thortveitite-type Cd2As2O7 | DFT (PBEsol) | volume 14 Å³ per atom [measured: volume = 13.55 Å³/atom (293 K, diffraction)]